DFT results

VC [P-6m2] by WC => volume 9.2 Å³/atom; vs lab value: VC (Fm-3m): volume = 9.14 Å³/atom (diffraction)